DFT results

Within r2SCAN+rVV10, CuAlCl4 (cuprous aluminum chloride) (Pmn21) is found to have a volume of 23 Å³/atom. In the lab, CuAlCl4 (Pna21) shows a volume of 25.06 Å³/atom (293 K, diffraction).

Within r2SCAN, Li2ZnSiO4 (I-4) is found to have a volume of 10 Å³/atom.